Computed values

α-FeSi<sub>2</sub>, (0 0 1) slab, t<sub>film</sub> = 5.1 Å | TM | computed band gap: 0.00 eV; vs expt.: bulk FeSi2 (beta (orthorhombic), Cmce): band gap 0.81 eV (single crystal, 4 K, optical transmission)
W<sub>3</sub>P<sub>2</sub>N in R32 | HSE06 | computed band gap: 0.00 eV
Ga2SeS in R3m, neutral Se-on-Ga antisite (next to 1 Ga and 3 Se), 28-atom cell | LDA | total spin magnetic moment of the cell: 0.963 Bohr magnetons | maximum local spin moment: 0.149 Bohr magnetons
CaMgLa2 in P4mm | MACE-MPA-0 (machine-learned potential) | average volume per atom: 34.9 A^3/atom
La2Sb in Pnma, (001) surface, 5.2 Å film | PBEsol | γ<sub>surf</sub>: 0.89 J m-2
BaSrCuO3 in C2/c | r2SCAN | mean nearest-neighbour (NN) distance of barium for a coordination number of 7: 2.694 angstrom | mean nearest-neighbour (NN) distance of strontium for a coordination number of 7: 2.669 angstrom
BeMg2TeSeS in Cm | r2SCAN | electron band mass: 0.43 m_e
Pt<sub>3</sub>Sn<sub>2</sub> in Pnma | PBEsol | enthalpy of formation: -0.45 eV per atom
CsAuF<sub>6</sub> in R-3m, (11-20) slab, t<sub>film</sub> = 4.0 Å | PBEsol+D3 | ionization potential (IP): 8.44 eV
Zn<sub>7</sub>Al in I4/mmm, (1 0 0) slab, t<sub>film</sub> = 9.7 Å | r2SCAN | average distance from each atom to its closest neighbor: 2.713 angstrom | film thickness (nucleus to nucleus): 7.993 angstrom | shortest interatomic contact: 2.697 angstrom
BaP<sub>10</sub> in Cmc2<sub>1</sub>, Pb at the P position (Pb<sub>P</sub>) (site 6 of 8), substitution level 1/60 | r2SCAN | energy of substitution: 1.45 eV
Au6In2Sn in C2/m | r2SCAN | average volume per atom: 19.9 A^3/atom
Mn<sub>2</sub>CoZn in F-43m, (1 1 0) slab, t<sub>film</sub> = 4.0 Å | HSE06 | computed band gap: 0.00 eV
Ga<sub>3</sub>Al<sub>4</sub>P<sub>2</sub>As<sub>5</sub> in R3m, Ge at the As position (Ge<sub>As</sub>) (site 1 of 5), substitution level 1/15 | r2SCAN | energy of substitution: 1.51 eV
Pt<sub>2</sub>CuAl in P4/mmm, Sn at the Pt position (Sn<sub>Pt</sub>), substitution level 1/16 | HISS | electronic DOS in a window of about ±0.4 eV centered on the Fermi energy: 0.200 states/eV per atom
CsGdS<sub>2</sub> in P6<sub>3</sub>/mmc, neutral Cs vacancy (V<sub>Cs</sub>), 32-atom simulation cell, with respect to the elemental phases | BEEF-vdW (remark: doubtful: it includes the strain energy of another functional's geometry) | defect formation energy: 2.92 eV